Simulation summary

Q: What does GFN1-xTB (tight binding) give for TaSi4C5 (space group P3m1)?
A: The mean atomic volume is 11.8 A^3/atom.

Q: What does PBEsol give for Na6SnWO8 (space group P2) (+2.4% biaxial strain in the (001) plane, other dimensions held)?
A: The mean NN distance is 2.103 Å, the shortest center-to-vertex distance in the O coordination polyhedron is 1.845 Å and the longest O bond length in the first coordination shell is 2.438 Å.

Task: estimate the GW (G0W0@PBE) result for PbTiO3 (space group Amm2) (+2% biaxial strain in the (001) plane, other dimensions held).
Answer: calculated minimum direct band gap 4.303 eV

Task: estimate the PBE result for anatase (TiO2) (remark: without LO-TO splitting).
Answer: highest-frequency Γ mode without LO–TO splitting 602 cm^-1
As measured, it has a highest zone-centre phonon of 639 cm⁻¹ (anatase, powder, Raman).

Q: What does r2SCAN give for c-BAs?
A: The m_e* is 0.29 m₀.

Q: What does PBE0@PBE give for Na2TaNbO6 (space group Pm)?
A: The calculated minimum direct band gap is 4.853 eV.

Task: estimate the PBEsol result for Fe5Co2 (space group Fmmm).
Answer: unit-cell parameter a 2.789 Å, b 3.961 Å, lattice parameter c 27.73 Å, density 8.610 g/cm³, mean NN distance 2.414 Å and shortest center-to-vertex distance in the Fe coordination polyhedron 2.412 Å

Q: What does r2SCAN+D3(BJ)-ATM give for BaAl2HfO6 (space group R32)?
A: The m_e* is 0.61 m₀.

Q: What does PBEsol give for CsI (space group Fm-3m) (+3% biaxial strain in the (001) plane) (remark: without LO-TO splitting)?
A: The highest-frequency Γ mode without LO–TO splitting is 67 cm^-1.
Experimentally, unstrained CsI (Pm-3m) has a highest zone-centre phonon of 63.7 cm⁻¹ (give or take 1.7).

Task: estimate the HSE06 result for KScTi2O6 (space group P4/mmm) (at the lattice parameters of KScHf2O6).
Answer: calculated band gap 2.55 eV

Q: What does PET-OMAD-S+D3(BJ) (machine-learned potential) give for GaSe (space group P-6m2) (-1.2% uniaxial strain along [11-20])?
A: The total energy per atom referenced to zero strain is 0.936 meV per atom and the uniaxial stress (tension positive) is -1.097 GPa.

Task: estimate the MACE-MPA-0 (machine-learned potential) result for Sn3Ge5C2 (space group Imm2) (remark: without LO-TO splitting).
Answer: highest-frequency Γ mode without LO–TO splitting 424 cm^-1